At the PET-OMat-S (machine-learned potential) level, In3GaP4 in P-43m (remark: without LO-TO splitting) shows an ω_max(Γ) of 316 cm⁻¹.

At the r2SCAN+rVV10 level, rock-salt SnAs in Fm-3m (remark: without LO-TO splitting) shows an ω_max(Γ) of 94 cm⁻¹.

At the PET-OMat-S (machine-learned potential) level, GaIn₃PSb₂As in Pmm2 (uniaxial strain ε = -2% along [001]) (remark: without LO-TO splitting) shows an ω_max(Γ) of 287 cm⁻¹.

At the DFT (PBEsol) level, PtCs₂H₃F₃ in Fmm2 (remark: without LO-TO splitting) shows an ω_max(Γ) of 2310 cm⁻¹.

According to PET-MAD-S 1.6+D3(BJ) (machine-learned potential), Bi₃SbSe₃Te₃ in R3m (remark: without LO-TO splitting) has an ω_max(Γ) of 183 cm⁻¹.

According to MACE-MPA-0 (machine-learned potential), Ti₂CO₂ in I-4m2 (pressure: 8 GPa) (remark: without LO-TO splitting) has an ω_max(Γ) of 611 cm⁻¹.

At the CHGNet 0.3.0 (machine-learned potential) level, AuCu3-type YSn3 in Pm-3m (-2.4% uniaxial strain along [111]) (remark: without LO-TO splitting) shows an ω_max(Γ) of 62 cm⁻¹.

At the PET-MAD-S 1.6 (machine-learned potential) level, NbSi₂ in I4/mmm (cell parameters taken from WSi₂) (remark: without LO-TO splitting) shows an ω_max(Γ) of 406 cm⁻¹.

At the DFT (PBEsol) level, ZnHgSSe in P3m1 (remark: without LO-TO splitting) shows an ω_max(Γ) of 273 cm⁻¹.

At the DFT (PBE) level, Hf2SnSiO8 in I-4m2 (+1.5% biaxial strain in the (001) plane) (remark: without LO-TO splitting) shows an ω_max(Γ) of 903 cm⁻¹.

According to PBE+D3(BJ), 3R-MoSe₂ (biaxial ε∥ = -1%, (0001) plane) (remark: without LO-TO splitting) has an ω_max(Γ) of 349 cm⁻¹. Experimentally, MoSe2 (bilayer, P63/mmc) has a highest zone-centre phonon of 354 cm⁻¹ (few layers, 2 layers, 4 K, near-resonant Raman).

At the DFT (PBEsol) level, Sr₂N in R-3m (remark: without LO-TO splitting) shows an ω_max(Γ) of 359 cm⁻¹.

At the SevenNet-0 (machine-learned potential) level, Sr3ZrOsO7 in I4mm (remark: without LO-TO splitting) shows an ω_max(Γ) of 676 cm⁻¹.

At the DFT-LDA level, MgHgS2 in R3m (remark: without LO-TO splitting) shows an ω_max(Γ) of 342 cm⁻¹.

According to PBE+D3(BJ), hexagonal CdS ([11-20]–[0001] shear strain: +6.75%) (remark: without LO-TO splitting) has an ω_max(Γ) of 291 cm⁻¹. In experiments on CdS (F-43m), the highest zone-centre phonon is 246 cm⁻¹ (film, 4.1 nm, 100 K, in situ resonant Raman).

According to PET-OMAD-S+D3(BJ) (machine-learned potential), Al₂PAs in P3m1 (remark: without LO-TO splitting) has an ω_max(Γ) of 425 cm⁻¹.

According to DFT (PBE), Cs2IBr in Fm-3m (-0.8% biaxial strain in the (001) plane) (remark: without LO-TO splitting) has an ω_max(Γ) of 63 cm⁻¹.

At the DFT (PBEsol) level, InAlO3 in P63/mmc (remark: without LO-TO splitting) shows an ω_max(Γ) of 760 cm⁻¹.

At the DFT (PBE) level, layered LiCoO2 in R-3m (+0.5% uniaxial strain along [0001]) (remark: without LO-TO splitting) shows an ω_max(Γ) of 567 cm⁻¹. In the lab, unstrained LiCoO2 (R-3m) shows a highest zone-centre phonon of 594 cm⁻¹ (powder, Raman mapping).

According to DFT-LDA, CsCaH3 in Pm-3m (+1% biaxial strain in the (111) plane) (remark: without LO-TO splitting) has an ω_max(Γ) of 1086 cm⁻¹.

According to DFT (PBEsol), GaAl7P8 in Pm (+1% uniaxial strain along [010]) (remark: without LO-TO splitting) has an ω_max(Γ) of 431 cm⁻¹.

According to PBE+D3(BJ), AlBNAs in R3m (cell parameters taken from AlBNP) (remark: without LO-TO splitting) has an ω_max(Γ) of 926 cm⁻¹.

According to DFT (PBE), TiPbSb₂ in R3m (uniaxial strain ε = -1.2% along [0001]) (remark: without LO-TO splitting) has an ω_max(Γ) of 252 cm⁻¹.

At the DFT (PBEsol) level, wurtzite ZnS in P6₃mc (+2.4% [11-20] uniaxial strain, lateral dimensions fixed) (remark: without LO-TO splitting) shows an ω_max(Γ) of 328 cm⁻¹. In the lab, unstrained ZnS (F-43m) shows a highest zone-centre phonon of 277.5 cm⁻¹ (16 K, Raman scattering).